Calculated properties

GaAlN2 in P3m1 (P3m1 order with 12% unlike pairs) was studied in LDA (remark: doubtful: it includes the strain energy of another functional's geometry), where its relative energy taking the P3m1 atomic ordering with 25% unlike-species pairs as zero equals -0.751 meV per atom. Within RPBE, F4 Mn1 Ni1 in Cmmm is found to have a net magnetic moment μ of 0.5 μB per atom. Within PBE, an atomically thin sheet of S1 Se1 Sn1 (biaxial strain ε∥ = +6%) (remark: doubtful) is found to have an E_vac − E_VBM of 6.5 eV. ordered Ga0.75Al0.25N in P3m1 ((10-10) in-plane biaxial strain of +0.5%) was studied in GW (G0W0 from PBE), where its theoretical energy gap equals 3.5 eV. In the lab, Ga0.75Al0.25N (alloy) shows an optical gap of 4.2 eV (film, nanostructure, 10 K, approximate absorption edge, waveguide layer in GaN quantum dot heterostructure, photoluminescence excitation). trigonal K2GeF6 (+1.5% strain along [0001], no Poisson relaxation) was studied in PBEsol, where its average nearest-neighbour interatomic distance equals 2.048 angstrom, its shortest Ge–neighbor distance in the first coordination shell equals 1.821 angstrom and its longest center-to-vertex distance in the Ge coordination polyhedron equals 1.821 angstrom. ordered Mg0.2Zn0.8O in R-3m was studied in PBE+D3(BJ) (remark: doubtful), where its hole eff. mass (directional harmonic avg.) equals 1.102 m_e. Within PET-OMat-S (machine-learned potential), Ru2IrNiAl4 in R-3m is found to have a formation energy from the elements of -0.8 eV/atom. Within PBEsol, MgZn3Te4 in P3m1 (on the lattice of CdZn3Te4) is found to have a hole eff. mass (directional harmonic avg.) of 0.226 m_e. C4 Mo2 Ta1 W1 in P-6m2 was studied in PBEsol, where its theoretical density equals 10.38 g/cm³, its average nearest-neighbour interatomic distance equals 2.083 angstrom, its unit-cell parameter a equals 3.609 angstrom, its c lattice constant equals 8.580 angstrom and its mean distance between the carbon site and the 4 closest atoms equals 2.097 angstrom. Within PET-MAD-S 1.6 (machine-learned potential), zinc blende ZnSe in F-43m is found to have an average volume per atom of 23 Å³/atom. As measured, ZnSe (F-43m) has a volume of 22.76 Å³/atom (diffraction). NaCl-type NaI ((110) in-plane biaxial strain of +2.4%) was studied in PBEsol, where its E(ε) − E(0) equals 2.685 meV per atom and its average in-plane stress (tensile positive) equals 0.692 GPa. chalcopyrite CuGaTe2 in I-42d was studied in r2SCAN, where its average volume per atom equals 27 Å³/atom.